Computed values

Compound, Space group, Functional, Result, expt.
K2PbCr2O8, R-3m, r2SCAN, maximum phonon frequency ω_max at the Gamma point (no NAC) 967 cm-1, -
CuSr2LiH6, #139, r2SCAN, maximum phonon frequency ω_max at the Gamma point (no NAC) 1230 cm-1, -
antimony oxybromide (SbOBr), #11, r2SCAN+D4, maximum phonon frequency ω_max at the Gamma point (no NAC) 589 cm-1; wavenumber of the most intense Raman band 180 cm-1; absolute Raman efficiency of the dominant line at wavenumbers greater than 50 cm⁻¹ 10194.7 10⁻⁹ per cm and steradian; combined scattering efficiency of all Raman peaks above 50 cm⁻¹ (longitudinal optical phonons omitted) 18850.0 10⁻⁹ per cm and steradian; integrated intensity of the dominant Raman line normalised to the sum over all lines above 50 cm⁻¹ (LO lines excluded) 54 %, -
zavaritskite (bismuth oxide fluoride), #129, r2SCAN, maximum phonon frequency ω_max at the Gamma point (no NAC) 536 cm-1; position of the strongest Raman peak between 120 and 400 cm⁻¹ 169 cm-1; differential Raman cross-section per unit volume of the most intense peak between 120 and 400 cm⁻¹ 394.6 10⁻⁹ per cm and steradian; Raman efficiency summed over all non-longitudinal modes between 120 and 400 cm⁻¹ 542.7 10⁻⁹ per cm and steradian; area of the dominant Raman band in the 120–400 cm⁻¹ window normalised to the whole-spectrum area 69 %, -
RbTaCl6, F-43m, r2SCAN+rVV10, maximum phonon frequency ω_max at the Gamma point (no NAC) 382 cm-1; differential Raman cross-section per unit volume of the most intense peak between 120 and 400 cm⁻¹ 385.1 10⁻⁹ per cm and steradian; Raman efficiency summed over all non-longitudinal modes between 120 and 400 cm⁻¹ 747.8 10⁻⁹ per cm and steradian; area of the dominant Raman band in the 120–400 cm⁻¹ window normalised to the whole-spectrum area 51 %, -
Bi5Hf3K, #160, r2SCAN+rVV10, maximum phonon frequency ω_max at the Gamma point (no NAC) 186 cm-1; wavenumber of the softest optical phonon 42 cm-1; vibrational frequency of potassium moving in phase with its own copies 98 cm-1, -
chromium diphosphide (CrP2), #36, r2SCAN, maximum phonon frequency ω_max at the Gamma point (no NAC) 542 cm-1; wavenumber of the softest optical phonon 242 cm-1; RMS phonon frequency 327 cm-1, -
InKF3, #2, r2SCAN, maximum phonon frequency ω_max at the Gamma point (no NAC) 506 cm-1; differential Raman cross-section per unit volume of the most intense peak between 120 and 400 cm⁻¹ 51.9 10⁻⁹ per cm and steradian; Raman efficiency summed over all non-longitudinal modes between 120 and 400 cm⁻¹ 201.8 10⁻⁹ per cm and steradian; area of the dominant Raman band in the 120–400 cm⁻¹ window normalised to the whole-spectrum area 16 %, -
Bi2NbO8As, #82, r2SCAN, maximum phonon frequency ω_max at the Gamma point (no NAC) 794 cm-1; position of the strongest Raman peak between 700 and 1400 cm⁻¹ 794 cm-1; differential Raman cross-section per unit volume of the most intense peak between 700 and 1400 cm⁻¹ 449.0 10⁻⁹ per cm and steradian; Raman efficiency summed over all non-longitudinal modes between 700 and 1400 cm⁻¹ 617.9 10⁻⁹ per cm and steradian; area of the dominant Raman band in the 700–1400 cm⁻¹ window normalised to the whole-spectrum area 26 %, -
HfTiH3, Pma2, r2SCAN, maximum phonon frequency ω_max at the Gamma point (no NAC) 1376 cm-1; wavenumber of the softest optical phonon 119 cm-1; vibrational frequency of hydrogen moving in phase with its own copies 1229 cm-1, -
LiLa2O6P, #13, r2SCAN+rVV10, maximum phonon frequency ω_max at the Gamma point (no NAC) 1134 cm-1; position of the strongest Raman peak between 120 and 400 cm⁻¹ 309 cm-1; differential Raman cross-section per unit volume of the most intense peak between 120 and 400 cm⁻¹ 102.1 10⁻⁹ per cm and steradian; Raman efficiency summed over all non-longitudinal modes between 120 and 400 cm⁻¹ 146.8 10⁻⁹ per cm and steradian; area of the dominant Raman band in the 120–400 cm⁻¹ window normalised to the whole-spectrum area 27 %, -
Cs2TiF6, Fm-3m, r2SCAN+rVV10, maximum phonon frequency ω_max at the Gamma point (no NAC) 594 cm-1; position of the strongest Raman peak between 120 and 400 cm⁻¹ 280 cm-1; differential Raman cross-section per unit volume of the most intense peak between 120 and 400 cm⁻¹ 45.1 10⁻⁹ per cm and steradian; Raman efficiency summed over all non-longitudinal modes between 120 and 400 cm⁻¹ 45.1 10⁻⁹ per cm and steradian; area of the dominant Raman band in the 120–400 cm⁻¹ window normalised to the whole-spectrum area 36 %, -
Cu4KSe3, #123, r2SCAN, maximum phonon frequency ω_max at the Gamma point (no NAC) 196 cm-1; wavenumber of the softest optical phonon 41 cm-1; vibrational frequency of potassium moving in phase with its own copies 95 cm-1, -
potassium tetrafluorobromate(III) (KBrF4), #140, r2SCAN+rVV10, maximum phonon frequency ω_max at the Gamma point (no NAC) 518 cm-1; position of the strongest Raman peak between 120 and 400 cm⁻¹ 130 cm-1; differential Raman cross-section per unit volume of the most intense peak between 120 and 400 cm⁻¹ 75.1 10⁻⁹ per cm and steradian; Raman efficiency summed over all non-longitudinal modes between 120 and 400 cm⁻¹ 199.3 10⁻⁹ per cm and steradian; area of the dominant Raman band in the 120–400 cm⁻¹ window normalised to the whole-spectrum area 16 %, highest zone-centre phonon = 530 cm⁻¹ (Raman spectroscopy)
SnGeCl2F2, #7, r2SCAN+rVV10, maximum phonon frequency ω_max at the Gamma point (no NAC) 438 cm-1; position of the strongest Raman peak between 120 and 400 cm⁻¹ 240 cm-1; differential Raman cross-section per unit volume of the most intense peak between 120 and 400 cm⁻¹ 208.5 10⁻⁹ per cm and steradian; Raman efficiency summed over all non-longitudinal modes between 120 and 400 cm⁻¹ 913.4 10⁻⁹ per cm and steradian; area of the dominant Raman band in the 120–400 cm⁻¹ window normalised to the whole-spectrum area 15 %, -
Tl2Mg(CO3)2, R-3m, r2SCAN, maximum phonon frequency ω_max at the Gamma point (no NAC) 1439 cm-1, -